{"compound": "HfCo2Sn", "space_group": "#225", "system": "at the lattice parameters of TiCo2Sn", "method": "rSCAN", "magnetic moment per atom [μ_B/atom]": 0.50, "measured": "unstrained HfCo2Sn (Fm-3m): saturation moment per atom 0.5025 μB (polycrystal, SQUID magnetometry)"}
{"compound": "LaMnSiN", "space_group": "#129", "system": "[001] axis strained uniaxially by -2.4%", "method": "LDA", "magnetic moment per atom [μ_B/atom]": 0.27}
{"compound": "Cs2NaVI6", "space_group": "#164", "method": "PBEsol", "magnetic moment per atom [μ_B/atom]": 0.20}
{"compound": "CrNiAl2", "space_group": "#123", "method": "PBEsol+SOC", "magnetic moment per atom [μ_B/atom]": 0.55}
{"compound": "LiMnAs", "space_group": "#129", "method": "HSE06", "remark": "not the ground state; doubtful: the result may owe much to the strain of another method's geometry", "magnetic moment per atom [μ_B/atom]": 1.36}
{"compound": "CrCoPt6", "space_group": "#99", "system": "(001)-plane biaxial strain: +1%", "method": "PBEsol", "magnetic moment per atom [μ_B/atom]": 0.00}
{"compound": "wurtz-kesterite Ag2FeSiS4", "system": "up-up-down-down antiferromagnetic order", "method": "AM05", "magnetic moment per atom [μ_B/atom]": 0.00}
{"compound": "Li2MgCuF6", "space_group": "#123", "method": "rev-vdW-DF2", "magnetic moment per atom [μ_B/atom]": 0.09}
{"compound": "Fe6AlSnC2", "space_group": "I4/mmm", "method": "r2SCAN", "magnetic moment per atom [μ_B/atom]": 1.15}
{"compound": "Ti2CoPd3Ge3", "space_group": "#38", "method": "SOGGA", "magnetic moment per atom [μ_B/atom]": 0.23}
{"compound": "RhCo3", "space_group": "Imm2", "method": "PBEsol", "magnetic moment per atom [μ_B/atom]": 1.38}
{"compound": "CrNi2In", "space_group": "#221", "system": "at the lattice parameters of CrNi2Al", "method": "PBEsol", "magnetic moment per atom [μ_B/atom]": 0.60}